Calculated properties

Formula, Symmetry, Case, Theory, Remark, Result, experimental value
LaAg2Al2, I4/mmm, +2% uniaxial strain along [110], DFT-PBEsol, -, electronic DOS in a window of about ±0.2 eV centered on the Fermi energy 0.610 states/eV per atom; total energy per atom referenced to zero strain 1.546 meV atom⁻¹; σ_uniaxial (tensile > 0) 1.244 GPa, -
K₂BaMnBr₆, P3̄m1, -, DFT-HSE06, -, maximum zone-centre vibrational frequency of the computational cell 184.8 1/cm; largest on-site spin moment 4.669 μB, -
HfPtAg2, I4/mmm, on the lattice of HfPtPd2, HISS, -, electronic DOS in a window of about ±0.2 eV centered on the Fermi energy 0.279 states/eV per atom; Fermi velocity averaged over the Fermi surface 7.282 10⁵ m/s, -
AgZnSn, F-43m, -, rev-vdW-DF2, -, formation energy 0.1 eV/atom, -
bcc Au, -, -, AM05, -, cell volume per atom 17 Å³ per atom, Au (Fm-3m): volume 16.96 Å³/atom (diffraction)
Ca₉Te₂Se, C2/m, -, DFT-HSE06, -, electronic DOS in a window of about ±0.4 eV centered on the Fermi energy 0.521 states/eV per atom, -
Na₂BrCl, P4/nmm, 4 + 4 superlattice, PET-OMAD-S+D3(BJ) (machine-learned potential), -, cell volume per atom 23 Å³ per atom, -
AlSe, Fm3̄m, -, PBEsol+SOC, -, computed energy gap 0.0 eV, -
LaPdGe₂Si, I4mm, -1% biaxial strain in the (100) plane, MACE-MPA-0 (machine-learned potential), -, lowest zone-center optical phonon frequency (negative if imaginary) 86.31 1/cm, -
InAl₅As₃Bi₃, P3m1, -, DFT-r2SCAN, -, mass density 5.384 g/cc; nearest-neighbor distance averaged over all atoms 2.581 Å; lattice parameter a 4.305 Å; c 21.16 Å; mean Bi-site bond distance (CN = 4) 2.702 Å, -
SnGe2C, R3m, +1% biaxial strain in the (0001) plane, DFT (LDA), -, electronic DOS in a window of about ±0.2 eV centered on the Fermi energy 0.066 states/eV per atom, -
ScZrN, P6̄m2, -1.5% biaxial strain in the (11-20) plane, HSEsol, -, cell volume per atom 15 Å³ per atom, -
WRh, Pmma, -, WC, -, electronic DOS in a window of about ±0.2 eV centered on the Fermi energy 0.741 states/eV per atom; Fermi velocity averaged over the Fermi surface 4.998 10⁵ m/s, -
Zr2GeSi2, C2/c, -, DFT-r2SCAN, -, electronic DOS in a window of about ±0.2 eV centered on the Fermi energy 0.299 states/eV per atom, -
Sn₅Ge₄Si, Imm2, +0.75% shear strain between [001] and [100], DFT-r2SCAN, -, nearest-neighbor distance averaged over all atoms 2.614 Å; smallest first-neighbour distance of tin 2.642 Å; largest Sn–ligand distance in the first coordination shell 2.782 Å, -
PdB2O4, C2/c, -, vdW-DF2, -, formation energy -1.9 eV/atom, -
Si2CN4, Aea2, "+1% biaxial strain in the (001) plane, other dimensions held", DFT-r2SCAN, without LO-TO splitting, highest-frequency Γ mode without LO–TO splitting 2298 1/cm, -
W₃In, Pm3̄n, -, MACE-MPA-0 (machine-learned potential), -, formation energy 0.4 eV/atom, -
YGeS, P4/nmm, -, rMS-RPBEl, -, cell volume per atom 21 Å³ per atom, -
ZnMn₃Te₄, R3m, -, DFT-HSE06, not the ground state, m_h* (harmonic average over directions) 0.272 mₑ; largest on-site spin moment 4.704 μB, -
BaCoNiP₂, I4̄m2, -, DFT-HSE06, -, bulk modulus K 80 GPa, -
ilmenite-type ZnGeO₃, -, -, r2SCAN+rVV10, -, cell volume per atom 10 Å³ per atom, -
Mg2ZnPb3Se3Te3, P31m, -, DFT-PBEsol, -, formation energy -0.6 eV/atom, -
HfTi₃C₂N₂, Pmmm, -, DFT-PBEsol, -, "electronic DOS in a window of about ±0.2 eV centered on the Fermi energy 0.284 states/eV per atom; Voigt–Reuss–Hill shear modulus 202.2 GPa; modulus of elasticity (Hill average) 486.4 GPa; Poisson's ratio (Voigt–Reuss–Hill average) 0.203; speed of sound (longitudinal, polycrystalline) 8.448 km s⁻¹; v_t (polycrystal) 5.158 km s⁻¹", -
FrOsF₆, R3̄m, -, DFT-PBEsol, doubtful: two programs disagree under PBEsol, conduction-band effective mass 5.31 mₑ, -
TaNiSi, F-43m, at 10 GPa, AM05, -, cell volume per atom 14 Å³ per atom, -
beta-HgS, F4̄3m, +1% uniaxial strain along [001], BLYP, -, total energy per atom referenced to zero strain 0.170 meV atom⁻¹; σ_uniaxial (tensile > 0) 0.220 GPa, -
CaFeMnP₂, I4̄m2, -, DFT-HSE06, without LO-TO splitting, highest-frequency Γ mode without LO–TO splitting 454 1/cm, -
Lu2NS, P63/mmc, -, DFT-HSE06, -, computed energy gap 0.0 eV, -
Si3C2, Cm, +0.8% biaxial strain in the (001) plane, DFT-r2SCAN, -, cell volume per atom 12 Å³ per atom, -
Sc₂InAlN₄, C2/m, -, PET-OMAD-S+D3(BJ) (machine-learned potential), -, "lowest zone-center optical phonon frequency (negative if imaginary) 169.8 1/cm; mean κ_lat (T = 300 K) 10.57 W/(m·K); κ_l,avg (300 K, no isotope scattering) 10.58 W/(m·K)", -
RbGeO₆I, P312, -, DFT-PBEsol, -, formation energy -1.2 eV/atom, -